crystal  symmetry  system  functional  remark  volume per atom [Å3/atom]  measured
CrMoV2  Cmmm, no. 65  -  HSE06 hybrid DFT  -  13.0  -
CoGa3Ni2  P4/mmm, no. 123  under 6 GPa  r2SCAN meta-GGA  -  11.4  -
BGaP2  P-4m2, no. 115  -  r2SCAN meta-GGA  -  15.6  -
FHOTh  R-3m, no. 166  -  r²SCAN+D3(BJ)  -  12.8  -
HgSc8ZnZr2  I4/mmm, no. 139  -  r2SCAN meta-GGA  -  23.1  -
Al3In5P8  Cm, no. 8  -  HSE06 hybrid DFT  -  23.6  -
LaO6Sr2Ta  C2/m, no. 12  -  MACE-MPA-0 (machine-learned potential)  -  15.6  -
GeSi2Sn  Fmm2, no. 42  +1.5% [001] uniaxial strain  r2SCAN meta-GGA  -  25.6  -
BaRu2P2  Fmmm  -  MACE-MPA-0 (machine-learned potential)  -  20.3  -
InAu2Sb  Pmmm  -  DFT-LDA  -  22.0  -
MgSc2Cd  Fm-3m  -  BLYP  -  23.2  -
GaInSe2  C2/c, no. 15  -  PBEsol+D3  doubtful: it relaxed to a cell whose proportions differ from the given one's by over 8%  23.8  -
Cu2GeLa2Zn  P-6m2, no. 187  -  PET-OMat-S (machine-learned potential)  -  22.2  -
CNVW3  Imm2, no. 44  -  MACE-MPA-0 (machine-learned potential)  -  12.1  -
GaHfTa  Ima2, no. 46  -  DFT-LDA  -  17.2  -
Al2PSb  R3m  at 1 GPa  DFT (PBEsol)  -  24.2  -
Ca2GaPd3  R-3m, no. 166  -  DFT (PBEsol)  -  18.3  -
AlGa2In2N5  R3m, no. 160  -  BEEF-vdW  -  13.3  -
γ-CsPbI3  Pnma  -1% biaxial strain in the (001) plane  DFT (PBEsol)  -  43.3  unstrained CsPbI3 (Pnma): volume 47.46 Å³/atom (295 K, diffraction)
Pt3Rh  Pmmm, no. 47  -  PET-OMAD-S (machine-learned potential)  -  14.6  -
OSn2V6  Fm-3m, no. 225  -  DFT (PBEsol)  -  13.6  -
AlN2Ta2V  P4/nmm, no. 129  -  r2SCAN meta-GGA  -  11.8  -
BCaCu3  P-6m2, no. 187  -  MACE-MPA-0 (machine-learned potential)  -  14.6  -
AgAuHfZn  Imm2, no. 44  -  optPBE-vdW  -  17.9  -
MnP-type palladium monosilicide  -  under biaxial strain of -3.6% in the (100) plane  HSE06 hybrid DFT  -  14.1  unstrained PdSi (Pnma): volume 14.51 Å³/atom (diffraction)
HI2K  C2/c, no. 15  -  r²SCAN+rVV10  -  37.5  -
nickelous oxide  R-3m, no. 166  -  HSE06 hybrid DFT  -  9.1  NiO (Fm-3m): volume 9.12 Å³/atom (diffraction)
beryllium selenide  P-3m1, no. 164  -  r²SCAN+rVV10  -  18.5  -
In4NAs3  P3m1  at 3 GPa  r²SCAN+SOC  -  24.0  -
Rb2Cd2F4BrCl  I4mm  -  WC  -  23.4  -
AsBa2O6Sc  Fm-3m, no. 225  -  r2SCAN meta-GGA  -  12.8  -
Cu4TiTe4  I-42m  at 2 GPa  r2SCAN meta-GGA  -  23.0  -